BeHgMgS3 in #44 by r²SCAN → theoretical band gap Eg 1.98 eV
AgAlSTe in I212121 by GW (G0W0@HSE06) → theoretical band gap Eg 2.25 eV
BaPd2Pt2Ag in Imm2 by HSEsol → theoretical band gap Eg 0.00 eV
ZnNi5Se in #123 by PBEsol → theoretical band gap Eg 0.00 eV
Cu2ZnSnS4 in I-4 by HSE06 → theoretical band gap Eg 1.43 eV
Zn2Ti2C in #166 by HSE06 → theoretical band gap Eg 0.00 eV
Zn3HgS4 in #160 by PBEsol+D3(BJ)+U → theoretical band gap Eg 0.86 eV
MoWSnS6 in #8, +2% uniaxial deformation along [010], cell otherwise fixed by DD-PBE0 → theoretical band gap Eg 0.64 eV
Br in #166 by LDA → theoretical band gap Eg 0.00 eV
tetradymite-type Sb2SeTe2, under +4.5% shear between [1-100] and [0001] by GW (G0W0@HSE06) → theoretical band gap Eg 0.37 eV [measured: unstrained Sb2SeTe2 (R-3m): band gap = 0.34 eV (296 K, optical transmission)]
Hg2CdMgSe4 in #8 by HSE06 → theoretical band gap Eg 0.87 eV
SiGe in #69, at a pressure of 2 GPa by LDA → theoretical band gap Eg 0.00 eV [measured: Si0.5Ge0.5 (alloy, amorphous): optical gap = 1.45 eV (film, hydrogenated a-Si,Ge:H, about 50 at.% Ge, glow discharge, Tauc plot)]
Al3NAs2 in #119, +0.75% axial strain in the [110] direction by mBEEF → theoretical band gap Eg 0.72 eV
GaInAsSb in #99 by LDA → theoretical band gap Eg 0.00 eV
Ca2K2IBr5 in #38 by PBEsol → theoretical band gap Eg 3.63 eV
Co2CuAl5 in Pm by HSE06 → theoretical band gap Eg 0.00 eV
GaCuNiLa in #160, -1.5% axial strain in the [1-100] direction by HSE06 → theoretical band gap Eg 0.00 eV
Mg2Sr3BaAs3P in #8 by HSE06 → theoretical band gap Eg 1.72 eV
CaSrN4 in #5, -1% axial strain in the [010] direction by TASK → theoretical band gap Eg 0.00 eV
K2PdSe2 in Immm by HSE06 → theoretical band gap Eg 1.65 eV
SrCdAsI in R-3m, +2% biaxial strain in the (0001) plane, other dimensions held by HSE06+D3(BJ) → theoretical band gap Eg 1.35 eV
Cd2GeSiAs4 in #82 by LDA (VWN) → theoretical band gap Eg 0.00 eV
AuMgRbSe2 in #67, lattice fixed to that of RbMgAuTe2 by GW (G0W0@PBE) → theoretical band gap Eg 2.95 eV
wurtzite ZnSe, +3% axial strain in the [1-100] direction by HSEsol → theoretical band gap Eg 2.19 eV [measured: unstrained ZnSe (wurtzite, P63mc): band gap = 2.8 eV (0 K, direct)]